Compound & Space group & System & observed & Theory & Remark & Result \\
\hline
LaRu$_{2}$As$_{2}$ & I4/mmm & - & band gap = 0 eV (a metal, no gap) & LDA+SOC & - & calculated VBM–CBM gap 0.00 eV \\
In$_{3}$PSb$_{2}$ & Pmm2 & - & - & PET-OMat-S (machine-learned potential) & - & Voigt–Reuss–Hill shear modulus 21.61 GPa; Hill-averaged Young's modulus 55.38 GPa; Hill-averaged Poisson ratio 0.281; Vickers hardness predicted by an empirical model 3.263 GPa; aggregate compressional wave velocity V$_{P}$ 3.694 km s⁻¹; polycrystalline shear wave velocity 2.037 km s⁻¹ \\
ordered Ba$_{0.5}$Sr$_{0.5}$LuSe$_{3}$ & Cm & at the lattice parameters of BaSrSc$_{2}$Se$_{6}$ & - & TASK & - & calculated VBM–CBM gap 2.51 eV \\
CaCdF4 & I41/amd & - & - & AK13 & doubtful & harmonic average of the effective mass of holes over crystal directions 3.574 m_e \\